Calculations on NaCl-type ScSb with r²SCAN+rVV10 yield a volume of 25.1 Å³ per atom. Measurements on it find a volume of 24.87 Å³/atom (diffraction).
Calculations on Al2 H8 Mg1 (P-3m1) with r2SCAN yield a density of 1.04 g/cm³, an energy above competing phases of 44 meV/atom and a cohesive energy of 2.59 eV/atom. Experiment gives it a density of 1.1 g/cm³.
Calculations on Na1 Sb1 Sr1 (P-62m) with r2SCAN yield a density of 4.03 g/cm³, an energy above competing phases of -86 meV/atom and a cohesive energy of 2.84 eV/atom.
Calculations on Mg2 Ni5 O8 (Immm) with r²SCAN+U yield a formation energy of -1.51 eV per atom.
With r2SCAN, we obtain for As2 Ca1 Ni2 (P4/nmm) a formation energy of -0.72 eV per atom.
Calculations on Cr2 Li1 Na1 S4 (Imma) with PBE yield a density of 3.23 g/cm³, an energy above competing phases of 40 meV/atom and a cohesive energy of 3.85 eV/atom.
Calculations on Ag1 As2 In3 Te2 (P-4m2) with r²SCAN+rVV10 yield a density of 5.80 g/cm³, an energy above competing phases of 10 meV/atom and a cohesive energy of 3.11 eV/atom.
Calculations on Cs2 O1 (R-3m) with PBE yield a calculated band gap of 0.52 eV. Measurements on it find a band gap of 2.0 eV (approximate).
Calculations on OsAl2 (I4/mmm) with PBE yield a density of 9.60 g/cm³, an energy above competing phases of -89 meV/atom and a cohesive energy of 5.63 eV/atom.
With r2SCAN, we obtain for Co1 H2 Ni2 (P-3m1) a volume of 7.1 Å³ per atom.
Calculations on B2 Cu2 S5 Zn1 (P1) with a fit to the RPA's screening (on r²SCAN's bands) yield an inverse range of the screening of 1.35 Å⁻¹.
Calculations on Ag1 F6 Rh1 (P-1) with r2SCAN yield a density of 5.01 g/cm³, an energy above competing phases of -50 meV/atom and a cohesive energy of 3.29 eV/atom.
With r2SCAN, we obtain for Al3 C1 Ta5 (P63/mcm) a formation energy of -0.41 eV per atom.
Calculations on Eu1 Tl3 (C2/m) with r2SCAN yield a formation energy of -0.28 eV per atom.
Calculations on Ca1 Hf1 Lu2 O6 (Pmn21) with r2SCAN yield a density of 9.23 g/cm³, an energy above competing phases of 108 meV/atom and a cohesive energy of 7.06 eV/atom.
Calculations on LaCuO3 (Pm-3m) with PBE yield a magnetic moment of 0.00 μB per atom.
With r²SCAN+rVV10, we obtain for K1 Mo1 O6 V1 (Cm) a formation energy of -2.36 eV per atom.
With PBE, we obtain for Al1 Lu1 Pd2 (Fm-3m) a magnetic moment of 0.00 μB per atom.
With r2SCAN, we obtain for Cr1 Ni1 O8 Os2 (Cmmm) a density of 8.36 g/cm³, a cohesive energy of 5.35 eV/atom and a states at Fermi level of 0.23 per eV per atom.
With r2SCAN, we obtain for Li1 Ni2 O8 P2 (Amm2) a magnetic moment of 0.28 μB per atom.
Calculations on SrMg2As2 (P-3m1) with HSE06 yield a calculated least direct gap of 2.39 eV.
Calculations on K2ZnO2 (Ibam) with r²SCAN+rVV10 yield a volume of 16.4 Å³ per atom.
Calculations on Bi2O3 (P-421c) with HSE06 yield a calculated band gap of 2.54 eV. When it is measured, the band gap is 2.58 eV (β, tetragonal).
With r²SCAN+rVV10, we obtain for Cs2 Hg1 Te4 (I-42d) a magnetic moment of 0.00 μB per atom.